Computed values

* PdPt [P4/mmm, No. 123], with the lattice vectors of PdNi: PET-OMat-S (machine-learned potential) B0 446 GPa
* Ir2NiRuAl4 [Cmmm]: SevenNet-0 (machine-learned potential) B0 201 GPa
* ZrPtSi2 [Pmc21, No. 26]: PET-OMAD-S (machine-learned potential) B0 146 GPa
* ScCdInO4 [R3m, No. 160]: DFT-LDA B0 160 GPa
* Bi2Te3 [R-3m, No. 166]: MACE-MPA-0+D3(BJ) (machine-learned potential) B0 40 GPa; vs observed: bulk modulus = 28.1 GPa (powder, equation-of-state fit below 3.2 GPa)
* beta-AgI [P63mc, No. 186]: DFT (PBEsol) B0 34 GPa; vs observed: bulk modulus = 24 GPa (295 K)
* MoGa2B2 [Imm2, No. 44]: PET-OMat-S (machine-learned potential) B0 146 GPa
* rock-salt SiC [Fm-3m, No. 225]: DFT (PBEsol) B0 258 GPa; vs observed: SiC (phase not stated): bulk modulus = 224 GPa
* PtPd3Si4 [P4mm, No. 99]: PET-OMat-S (machine-learned potential) B0 151 GPa
* ordered Sn0.2Si0.8C [R3m, No. 160]: PET-OMAD-S+D3(BJ) (machine-learned potential) B0 199 GPa
* Sc3AlN [Pm-3m, No. 221]: MACE-MPA-0 (machine-learned potential) B0 105 GPa
* TiN [Fm-3m], on the lattice of ZrN: DFT-LDA B0 91 GPa; vs observed: unstrained TiN (rock-salt, Fm-3m): bulk modulus = 318 GPa
* MoSeTe [R3m]: PET-OMat-S+D3(BJ) (machine-learned potential) B0 58 GPa
* CdSiCS [P3m1, No. 156]: SevenNet-0 (machine-learned potential) B0 123 GPa
* Co3PtSi4 [R3, No. 146]: GFN1-xTB (tight binding) B0 147 GPa
* Sr2PbO4-type Cd2SnO4: DFT (PBE) B0 132 GPa